Computed values

alpha-Zn3P2 (P42/nmc, No. 137), r²SCAN-relaxed geometry by G0W0@r2SCAN, plus r2SCAN's shift by spin-orbit coupling → calculated direct gap Eg^dir 1.20 eV; vs observed: band gap 1.5 eV
cubic perovskite CsSnCl3, r2SCAN+rVV10 optimized structure by PBE0 → calculated direct gap Eg^dir 1.62 eV; vs observed: band gap 2.83 eV (cubic perovskite, powder, 300 K, UV-visible diffuse reflectance)
Ba4Ga4SnSe12 (P-421c, No. 114), r2SCAN+rVV10 optimized structure by LAK → calculated direct gap Eg^dir 2.29 eV; vs observed: band gap 2.16 eV (tetragonal)
rhombohedral GaF3, r²SCAN-relaxed geometry by HSE06 with spin-orbit coupling → calculated direct gap Eg^dir 7.76 eV; vs observed: band gap 9.8 eV